compound, symmetry, case, method, remark, calculated minimum vertical band gap [eV], experiment
monoclinic AlGa₆P₂As₅, "Cm, #8", [100] axis strained uniaxially by -1%, HSE06@PBE, "doubtful: the k-mesh, or the interpolation on it, may be too coarse", 1.463, -
MgTe, P63mc, -, HSEsol, -, 3.148, MgTe (F-43m): band gap 3.6 eV